| formula | symmetry | system | theory | average volume per atom [Å³/atom] | measured |
|---|---|---|---|---|---|
| tetragonal ordered RuNiGe0.5Si0.5 | No. 99 | - | DFT-HSE06 | 13 | - |
| monoclinic CaGaH5 | No. 4 | - | DFT-PBEsol | 10 | - |
| CuInSTe | I212121 | - | MACE-MPA-0+D3(BJ) (machine-learned potential) | 25 | - |
| monoclinic Cs3RbAu2HCl | No. 6 | - | DFT-PBEsol | 40 | - |
| tetragonal Na2TlPS4 | No. 121 | - | SG4 | 24 | - |
| hexagonal ScCu2Sn3 | No. 191 | - | DFT (LDA) | 21 | - |
| triclinic ZnGa2STe2Se | No. 1 | +1.6% biaxial strain in the (100) plane | PET-MAD-S 1.6 (machine-learned potential) | 27 | - |
| Y2ScInN4 | R3m | - | PET-OMAD-S (machine-learned potential) | 13 | - |
| tetragonal ScNbMoGa | No. 99 | - | PET-OMat-S (machine-learned potential) | 18 | - |
| tetragonal Pt4NiHg | No. 123 | - | DFT-HSE06 | 15 | - |
| Zr3Te2Se | R32 | - | r2SCAN+SOC | 23 | - |
| rhombohedral LaFClI | No. 160 | +1.5% biaxial strain in the (0001) plane | PBEsol+D3 | 26 | - |
| Ba2AgSb | R3m | - | WC | 41 | - |
| CsKBrI | R3m | +2% uniaxial strain along [0001] | PBEsol+D3 | 43 | - |
| rhombohedral lithium niobite | No. 160 | - | DFT-PBEsol | 10 | LiNbO2 (P63/mmc): volume 9.66 Å³/atom (diffraction) |
| tetragonal Zr2Al | No. 140 | +3% uniaxial strain along [100] | DFT-r2SCAN | 21 | - |